crystal, symmetry, experiment, method, remark, heat of formation [eV/atom]
Ni1 Ru1 Sc2, P4/mmm, -, r²SCAN, -, -0.60
Ti2Ni-type Hf2Rh, -, formation enthalpy -201 kJ/mol (give or take 0.016), rVV10, doubtful: it includes the strain energy of another functional's geometry, -0.57